Calculated properties

When rock-salt ScP is calculated with DFT-PBE, the formation energy per atom is -1.5 eV atom⁻¹. As measured, it has a formation enthalpy of -343 kJ/mol (298 K, Knudsen effusion at 1767-2209 K).

We ran DFT-r2SCAN on Re2Os2Ir intermetallic (R-3m) and found that its D_calc is 21.94 g cm⁻³, its energy relative to competing phases is 60 meV atom⁻¹, its cohesive energy per atom is 7.81 eV atom⁻¹ and its density of states at the Fermi energy is 0.55 per eV per atom.

When CsLuCdTe3 (cesium lutetium cadmium telluride) (Cmcm) is calculated with DFT-HSE06, the computed bandgap energy is 2.2 eV.

We ran DFT-r2SCAN on Hf2Ni2Pb intermetallic (Cmmm) and found that its D_calc is 12.70 g cm⁻³, its energy relative to competing phases is 32 meV atom⁻¹, its cohesive energy per atom is 5.38 eV atom⁻¹ and its density of states at the Fermi energy is 0.52 per eV per atom.

When OsSi4P4 (P1) (gap: HSE06, wavelength: 589, thickness: 500) is calculated with r2SCAN+rVV10 with independent particles and HSE06's gap, at long wavelengths, the index of refraction n(λ → ∞) at the independent-particle level is 3.48 and the independent-particle birefringence Δn in the long-wavelength limit is 0.092.

When CuAl3Te5 (copper aluminum telluride) (P1) is calculated with DFT-r2SCAN, the magnetic moment per atom is 0.0 μB/atom.

When Rh3Ru on Ru/Pt(111) with an applied strain of +0.5% is calculated with RPBE, the d-band center is -1.83 eV, the E_exch with layer 2 (minimum) is 0.36 eV and the ΔE(OH) − ΔE_scaling(OH) is -0.17 eV.

We ran r2SCAN+rVV10 on a ThTeF2(1 0 1) slab (P4/nmm) and found that its VBM depth below vacuum (semi-local functional) is 6.15 eV and its electron affinity (semilocal DFT) is 4.13 eV.

When ordered Ba0.5Sr0.5Pt (Pmmn) is calculated with r2SCAN+rVV10, the D_calc is 9.30 g cm⁻³, the cohesive energy per atom is 4.91 eV atom⁻¹ and the density of states at the Fermi energy is 0.134 per eV per atom.

When LuScN2 (lutetium scandium nitride) (R-3m) is calculated with DFT-r2SCAN, the formation energy per atom is -2.1 eV atom⁻¹.

We ran DFT-r2SCAN on TiCuHg2 intermetallic (Fm-3m) (non-spin-polarized) and found that its mean atomic volume is 17 Å³/atom.

We ran DFT-PBE on BaYAu2Ge2 (barium yttrium gold germanide) (P-6m2) and found that its magnetic moment per atom is 0.0 μB/atom.